DFT results

Compound	Symmetry	System	Method	Remark	Result	experimental value
Ca7ScF16	Fm-3m	-	r²SCAN	-	V/N 13 Å3/atom	-
KTP-type silver titanyl phosphate	-	-	HSE	-	enthalpy of formation -2.3 eV/atom	-
Pb23ZnO24(010) surface	Amm2	-	r2SCAN+rVV10	-	surface energy γ 0.7 J/m^2	-
SrAu2O4	I41/a	(121) surface	band alignment in G0W0 (on r2SCAN's bands)	about 0.4 eV more on a face of like energy	G₀W₀ ionization energy (IE) of the lowest-energy facet 7.06 eV; depth of the G0W0 conduction band minimum below the vacuum level at the most stable surface 3.71 eV	-
La3V2N6	I4/mmm	-	r²SCAN	-	V/N 14 Å3/atom	volume 14.01 Å³/atom (diffraction)
PN5S3F2	R3m	-	r2SCAN+rVV10	-	self-trapped hole level depth 1.06 eV; STH binding energy 0.361 eV	-
CaV4O10	P-1	-	r2SCAN+U	-	V/N 12 Å3/atom	-
Al5Sb3Te3	Pmm2	-	HSE	-	calculated minimum direct energy gap 1.59 eV; calculated band gap including spin-orbit coupling 1.42 eV	-